[SevenNet-l3i5 (machine-learned potential)] Cs₂TiPAs (space group Immm) (remark: without LO-TO splitting): highest Γ-point phonon frequency = 230 cm⁻¹
[MACE-MPA-0 (machine-learned potential)] Co₂AlNi (space group P6̄m2) (remark: without LO-TO splitting): highest Γ-point phonon frequency = 334 cm⁻¹
[DFT-PBEsol] InGaN2 (space group P-4m2), +1.5% uniaxial strain along [001] (remark: without LO-TO splitting): highest Γ-point phonon frequency = 613 cm⁻¹
[PET-MAD-S 1.6+D3(BJ) (machine-learned potential)] In₄Te₂SeS (space group P3m1) (remark: without LO-TO splitting): highest Γ-point phonon frequency = 245 cm⁻¹
[CHGNet 0.3.0 (machine-learned potential)] ordered In₀.₅Ga₀.₅Sb (space group P3m1), +2% (0001) biaxial strain (remark: without LO-TO splitting): highest Γ-point phonon frequency = 150 cm⁻¹
[PET-OMat-S (machine-learned potential)] ordered GaP₀.₅As₀.₅ (space group R3m), keeping the In₂PAs lattice (remark: without LO-TO splitting): highest Γ-point phonon frequency = 255 cm⁻¹
[optB88-vdW] WTe₂ (space group R3m) (remark: without LO-TO splitting): highest Γ-point phonon frequency = 229 cm⁻¹
[DFT-PBEsol] NiAl₂ (space group I4/mmm), shear strain of +4.5% between the [001] and [100] directions (remark: without LO-TO splitting): highest Γ-point phonon frequency = 452 cm⁻¹
[PET-OMAD-S+D3(BJ) (machine-learned potential)] InAl3As2N2 (space group C2) (remark: without LO-TO splitting): highest Γ-point phonon frequency = 656 cm⁻¹
[PBE+D3(BJ)] IrTe₂ (space group P3̄m1) (remark: without LO-TO splitting): highest Γ-point phonon frequency = 177 cm⁻¹
[DFT-PBEsol] GaAl₂B₃N₆ (space group P3m1), shear strain of +1.5% between the [112̄0] and [11̄00] directions (remark: without LO-TO splitting): highest Γ-point phonon frequency = 1206 cm⁻¹
[PET-OMAD-S (machine-learned potential)] SbNbAs₂I₂ (space group Imm2) (remark: without LO-TO splitting): highest Γ-point phonon frequency = 258 cm⁻¹
[PET-OMAD-S+D3(BJ) (machine-learned potential)] epsilon-InSe (space group P6̄m2), -1.6% (0001) biaxial strain (remark: without LO-TO splitting): highest Γ-point phonon frequency = 237 cm⁻¹; vs lab value: unstrained InSe (P-6m2): highest zone-centre phonon 226 cm⁻¹ (Raman scattering)
[MACE-MPA-0 (machine-learned potential)] Cd₂GeSiO₆ (space group R3) (remark: without LO-TO splitting): highest Γ-point phonon frequency = 699 cm⁻¹
[PET-OMat-S (machine-learned potential)] Rb₂Bi₃ (space group Fmmm) (remark: without LO-TO splitting): highest Γ-point phonon frequency = 113 cm⁻¹
[PET-OMat-S (machine-learned potential)] CoNbAl₆ (space group C2/m) (remark: without LO-TO splitting): highest Γ-point phonon frequency = 370 cm⁻¹